Calculated properties

Calculations on an atomically thin sheet of Pt$_3$TeS$_2$Se$_3$ (strained -2% along both in-plane axes) with GFN1-xTB (tight binding) yield a strain energy of 6.483 meV atom⁻¹ and an average in-plane stress (tensile positive) of -1.330 N/m.
Calculations on VFe (Pm-3m) with DFT (r2SCAN) (remark: doubtful) yield a bulk modulus of 115 GPa. As measured, it has a bulk modulus of 176 GPa (ultrasonic pulse-echo).
With DFT-PBE, we obtain for NbCo3 (Pm-3m) (on the lattice of NbRu3) a lowest ω$_{opt}$(Γ) (< 0 if imaginary) of 104.8 1/cm.
Calculations on RbO (P6$_3$/mmc) with DFT (r2SCAN) yield a volume per atom of 21 Å³/atom.
Calculations on NbVP$_2$ (Imm2) with DFT (LDA) yield an average band velocity magnitude at E$_F$ of 2.471 10⁵ m/s.
With DFT-PBE, we obtain for NbV3O8 (Cmmm) a longest V bond length in the first coordination shell of 1.991 Å.
Calculations on Fe$_2$Pd$_3$ (I4/mmm) (using the Fe$_2$Co$_3$ cell parameters) with DFT-PBEsol yield an electronic density of states near the Fermi level (within about 0.2 eV) of 0.952 states/eV per atom, a spin polarization near E$_F$ of -71.71 % and a largest local magnetic moment (spin contribution) of 2.919 Bohr magnetons.
Calculations on CaBe$_2$As$_2$ (P$\bar{3}$m1) (uniaxial strain ∥ [0001]: -2%) with DFT-PBEsol yield a strain energy of 3.054 meV atom⁻¹ and a uniaxial tensile stress (negative in compression) of -2.734 GPa.
With DFT (r2SCAN), we obtain for Ga$_2$Al$_2$SiO$_8$ (Cm) ((001) in-plane biaxial strain of -0.75%) an electron band mass of 0.39 m_e.
With DFT-PBEsol, we obtain for hexagonal La2O3 (P-3m1) (+0.75% uniaxial strain along [1-100]) (remark: without LO-TO splitting) a highest phonon wavenumber at q = 0 (without LO–TO splitting) of 439 1/cm. In experiments on unstrained La2O3 (P-3m1), the highest zone-centre phonon is 408 cm⁻¹ (single crystal, Raman spectroscopy).
With DFT-PBE, we obtain for GaIn$_2$NAs$_2$ (I$\bar{4}$m2) a lowest ω$_{opt}$(Γ) (< 0 if imaginary) of 51.70 1/cm.
Calculations on Ba$_3$Sn$_2$As$_4$ (P2$_1$/c) (uniaxial strain ∥ [001]: +2.4%) with PET-MAD-S 1.6+D3(BJ) (machine-learned potential) yield a strain energy of 2.856 meV atom⁻¹ and a uniaxial tensile stress (negative in compression) of 1.211 GPa.